Computed values

compound  symmetry  system  expt.  theory  remark  result
Fe3NbLi4O12  P2  -  -  OFR2  not the ground state  maximum local spin moment 2.182 μ_B
BaRh2B2  I4/mmm  (101) surface, 11.0 Å film  -  r2SCAN  -  surface energy γ 1.5 J/m^2
YLiB4H16  P-42m  -  -  DSH  -  calculated largest spacing between adjacent energy levels near the Fermi level 9.004 eV; calculated HOMO-LUMO gap 9.004 eV
BaCaCdAs2  Cmc21  (100) surface, 6.6 Å film  -  HISS  -  electron affinity (EA) 3.0 eV
ZnIrSr2  R3m  Zr substituting for Sr (ZrSr) (site 1 of 2), 1 of 14 replaced  -  r2SCAN+SOC  doubtful: it includes the strain energy of another functional's geometry  ΔE_sub 0.4 eV
wurtz-stannite CdAg2GeS4  -  vanadium substituting for Ag, 1 of 8 replaced  undoped CdAg2GeS4 (Pna21): band gap = 2.32 eV (UV/vis/NIR diffuse reflectance)  r2SCAN+D3(BJ)  -  calculated largest spacing between adjacent energy levels near the Fermi level 0.422 eV; calculated HOMO-LUMO gap 0.000 eV
ZnNi4O5  -  (001)-oriented slab, approximately 7 Å thick, {110} in cubic notation, with iron replacing the outermost nickel  -  PBEsol+U  -  calculated band gap E_g 0.7 eV
In3Ni2  P-3m1  Sc substituting for Ni (ScNi), with 5.56% scandium  -  HSE06  -  electronic DOS in a window of about ±0.4 eV centered on the Fermi energy 0.258 states/eV per atom
NaAuSe2  P21/c  neutral Au vacancy, 32-atom cell  -  PBEsol  doubtful: the moment doesn't fit the electron count, so bands are partly filled on this k-mesh  total magnetization of the cell 0.543 μ_B; maximum local spin moment 0.091 μ_B
BaSi2  P4332  Re substituting for Si, 1 in 16  -  r2SCAN  doubtful: the moment doesn't fit the electron count, so bands are partly filled on this k-mesh  total magnetization of the cell 0.805 μ_B; maximum local spin moment 0.325 μ_B
ScY2Te2(101) surface  P4/mbm  12.4 Å thick  -  HSE06  doubtful: it includes the strain energy of another functional's geometry  surface energy γ 0.8 J/m^2
GaPdSc(11-20) surface  P-6m2  6.5 Å thick  -  r2SCAN+SOC  -  work function 4.4 eV
RhLaNP(100) surface  P4/nmm  7.8 Å thick  -  mBEEF  doubtful: it includes the strain energy of another functional's geometry  surface energy γ 1.3 J/m^2
Au3Pd4(110) surface  Immm  11.4 Å thick  -  r2SCAN  -  surface energy γ 1.3 J/m^2
layered perovskite RuSr2O4  -  -  -  MS-B86bl  -  electronic DOS in a window of about ±0.4 eV centered on the Fermi energy 0.465 states/eV per atom
SnCuPt4(100) surface  C2/m  4.4 Å thick  -  r2SCAN  -  surface energy γ 1.4 J/m^2
ordered Hg0.4Zn0.6Te  Cm  -  -  Stillinger-Weber (force field)  -  volume 30 Å^3/atom
CuNiBa2(11-20) surface  R3m  4.3 Å thick  -  r2SCAN  -  electronic DOS in a window of about ±0.2 eV centered on the Fermi energy 0.961 states/eV per atom
Sn2RhZnSr  P4/nmm  -  -  OFR2  doubtful  electronic DOS in a window of about ±0.2 eV centered on the Fermi energy 0.472 states/eV per atom
In4AlN3P2  R3m  (11-20) surface, 7.3 Å film  -  HSE06  -  calculated E_g (direct) 1.323 eV
ordered Ge0.5Si0.5C  Ama2  -  -  LDA  doubtful: it includes the strain energy of another functional's geometry  E_form 0.8 eV per atom
Sn2Sr5  -  (001)-oriented slab, ~8 Å thick, outermost Sn replaced by In  -  PBEsol  -  work function 3.0 eV
AlHf4C2Sb  P-6m2  As substituting for Sb (AsSb), 1 of 4 replaced  -  PBEsol  -  ΔE_sub -0.6 eV
Sn2ZnHf6  -  (10-10)-oriented slab, thickness ≈ 13 Å, indices referred to the ordered cell, Sb substituted for the outermost Sn  -  r2SCAN  -  electronic DOS in a window of about ±0.2 eV centered on the Fermi energy 0.838 states/eV per atom